Computed values

formula	space group	experiment	theory	energy of formation [eV/atom]
cubic cerium dioxide	-	formation enthalpy -260.2 kcal/mol (fluorite, 298 K)	PBEsol	-3.50
NaYTe4O10	P42/nbc	-	HSE06	-1.56
high-temperature Ru2Ge3	-	-	SCAN	-0.41
seligmannite (PbCuAsS3)	-	-	OFR2	-0.36
NaH	Fm-3m	formation enthalpy -56.3 kJ/mol (rock-salt, 298 K)	MACE-MPA-0 (a learned potential that was trained on PBE), at its own relaxed structure and not DFT's	-0.19
sinoite (disilicon dinitride oxide)	-	formation enthalpy -888 kJ/mol (powder, 298.15 K, Knudsen-cell mass spectrometry)	BLYP	-1.59
Ba(IO3)2·H2O	C2/c	formation enthalpy -1337 kJ/mol for Ba(IO3)2(H2O) (monoclinic, 298 K)	r2SCAN	-1.14
1T-titanium ditelluride	-	formation enthalpy -50.9 kcal/mol	OFR2	-0.79
BaHgS2	Pmc21	-	r2SCAN, corrected for spin-orbit coupling	-1.40
MnP-type iridium monosilicide	Pnma	formation enthalpy -133.89 kJ/mol	PET-OMat (a learned potential that was trained on PBE), at its own relaxed structure and not DFT's	-0.69
lithium hydroxide	P4/nmm	formation enthalpy -111 kcal/mol	rVV10	-1.66
Ba4Ag3Ge20	Pm-3n	-	HSE06+D3	-0.31
O'3-sodium nickel oxide	C2/m	-	B3LYP	-1.46
Lu5In3	P63/mcm	-	r2SCAN0	-0.51
WCl6	R-3	formation enthalpy -593.71 kJ/mol (α, single crystal, 298.15 K, solution calorimetry)	vdW-DF-cx	-1.03
ζ-Fe2N-type divanadium carbide	-	V2C (β, hexagonal, P63/mmc): formation enthalpy -0.5092 eV/atom (298 K)	revPBE+D3	-0.49
La3Si2	P4/mbm	-	B3LYP	-0.64
omeiite (OsAs2)	-	-	optB86b-vdW	-0.20
B20 PdGa	-	formation enthalpy -143.2 kJ/mol (powder, direct synthesis calorimetry)	SCAN	-0.67
CsBi3Se5	Pnma	-	r2SCAN+rVV10, corrected for spin-orbit coupling	-0.59
SrAuSi3	I4mm	-	r2SCAN0	-0.36
ThSi2-type barium digermanide	-	-	r2SCAN-L	-0.56
CdMoTeO6	P-421m	-	MS2	-1.53
ilmenite sodium bismuthate	R-3	-	HSE06, corrected for spin-orbit coupling	-1.01